DFT results

When Zn₂PN₃ (Cmc2₁) is calculated with DD-RSH-CAM, the theoretical electronic band gap is 4.92 eV. In experiments on it, the band gap is 4.2 eV (powder, N K-edge X-ray emission and absorption spectroscopy). When InB₄NP₄ (R3m) is calculated with r²SCAN, the electron band mass is 0.38 m_e. We ran PBEsol on V₂CGe (R3̄m) and found that its basal-plane resistivity scaling figure of merit (ρ_0λ) is 6.643 10⁻¹⁶ Ω m² and its ρ × λ parallel to the c axis is 7.322 10⁻¹⁶ Ω m². When SnGe₄Pb (Imm2) (under an applied pressure of 3 GPa) is calculated with r²SCAN, the a-axis lattice constant is 4.212 Å, the length of lattice vector b is 4.129 Å, the lattice parameter c is 18.17 Å, the volumetric mass density is 6.477 g cm⁻³, the nearest-neighbor distance averaged over all atoms is 2.523 Å and the mean bond length between the Pb site and its 4 nearest neighbours is 2.732 Å.